Computed values

With SevenNet-l3i5 (machine-learned potential), we obtain for ScInO3 in R-3c, No. 167 (remark: without LO-TO splitting) a top optical phonon of 603 cm⁻¹.
With DFT (PBE), we obtain for Zn4SnSiO8 in F-43m a computed smallest direct gap of 1.234 eV.
With DFT-LDA, we obtain for W2Mo2Se3Te5 in P3m1, No. 156 (-1% uniaxial strain along [0001]) (remark: doubtful) a hole mass (harmonic mean over directions) of 0.723 m_e.
With optB88-vdW, we obtain for TaMoS4 in C2/m, No. 12 (+3% uniaxial strain along [010], other dimensions held) (remark: doubtful) a density of states within about 0.4 eV of the Fermi level of 0.420 states/eV per atom.
With GFN1-xTB (tight binding), we obtain for SiGe in P3m1 (at 3 GPa) (remark: without LO-TO splitting) a top optical phonon of 464 cm⁻¹. Experimentally, Si0.5Ge0.5 (diamond-type random alloy, Fd-3m) has a highest zone-centre phonon of 490 cm⁻¹ (film, 300 K, Raman scattering).
With DFT (PBEsol), we obtain for beta-K2SO4-type dibarium silicate (at 8 GPa) a volume of 14.5 Å³ per atom. Experimentally, Ba2SiO4 (Pnma) at ambient pressure has a volume of 15.84 Å³/atom (diffraction).
With DFT (PBEsol), we obtain for a sheet of Nb2Se2STe (remark: doubtful) a work function of 5.32 eV.
Calculations on Mo2VReS8 in P-6m2, No. 187 with PBE+D3(BJ) yield a lattice constant a of 3.151 Å, a lattice constant c of 23.69 Å, a density of 5.586 g/cm³ and a mean distance to the nearest neighbour of 2.383 Å.